Calculated properties

Crystal & Symmetry & Case & measured & Functional & E$_{f}$ [eV/atom] \\
\hline
orthorhombic Ba$_{2}$MgN$_{3}$Sm & #19 & - & - & r²SCAN & -0.93 \\
MnAl3Ge & P21 & - & - & r²SCAN & -0.09 \\
triclinic H$_{2}$Ni$_{2}$O & #1 & - & - & r2SCAN+rVV10 & -0.59 \\
perovskite O$_{3}$TbV & #62 & - & - & r²SCAN & -3.33 \\
trigonal S$_{5}$SbSc$_{2}$ & #164 & - & - & r2SCAN+rVV10 & -1.24 \\
orthorhombic AsCuInO$_{5}$ & #55 & - & - & r2SCAN+rVV10 & -1.38 \\
orthorhombic Be$_{4}$NiO$_{5}$ & #31 & - & - & r2SCAN+U & -2.66 \\
monoclinic NiO$_{6}$SiW & #4 & - & - & r2SCAN+U & -2.29 \\
rhombohedral Mo$_{6}$NbS$_{8}$ & #148 & - & - & r²SCAN & -0.77 \\
triclinic BiO$_{6}$SiV & #1 & - & - & r2SCAN+rVV10 & -2.43 \\
orthorhombic Ga$_{2}$Sn$_{2}$Ti & #59 & - & - & r²SCAN & -0.21 \\
cubic FeNiTi$_{2}$ & #225 & no spin & FeNiTi2 (alloy, Pm-3m): formation enthalpy -136.8 kJ/mol (300 K, solution calorimetry in liquid Al) & r²SCAN & -0.24 \\